First-principles data

| Compound | Symmetry | Functional | Result | measured |
|---|---|---|---|---|
| rhombohedral Al1 P1 Si6 | R3m | DFT-HSE06 | calculated least direct gap 0.54 eV | - |
| tetragonal Ca1 F4 Rb2 | I4/mmm | DFT-HSE06 | calculated least direct gap 8.17 eV; calculated band gap with spin-orbit coupling 8.16 eV | - |
| NiAs-type BaO | - | DFT-HSE06 | calculated least direct gap 3.84 eV; calculated band gap with spin-orbit coupling 3.80 eV | BaO (NaCl type, Fm-3m): smallest direct gap = 3.98 eV (single crystal, 2 K, direct gap at X point); BaO (rocksalt, Fm-3m): band gap = 4.0 eV |
| tetragonal Ag2 Ge1 Mg1 O4 | I-4 | DFT-HSE06 | calculated least direct gap 2.19 eV | - |
| monoclinic Ag2 Ge1 S2 Te1 | Cc | DFT-HSE06 | calculated least direct gap 1.39 eV | - |
| alpha-SrSiO3 | - | DFT-HSE06 | calculated least direct gap 6.48 eV | - |
| β-KBiS2 | - | DFT-HSE06 | calculated least direct gap 2.46 eV | KBiS2 (alloy, Fm-3m): band gap = 1.23 eV (diffuse reflectance) |
| Mg2CdSe3 | Cc | DFT-HSE06 | calculated least direct gap 2.84 eV | - |
| orthorhombic Fe1 K3 O4 | Pnma | r2SCAN+U | calculated least direct gap 0.69 eV | - |
| hexagonal Li1 Na2 P1 | P63/mmc | DFT-HSE06 | calculated least direct gap 1.58 eV | - |
| monoclinic As2 S6 V1 Zn1 | C2 | DFT-HSE06 | calculated least direct gap 1.98 eV | - |
| monoclinic CsSnCl3 | P21/c | r2SCAN+rVV10 | calculated least direct gap 3.17 eV | optical gap = 3.33 eV (at room temperature, by UV-visible absorption spectroscopy, on a powder) |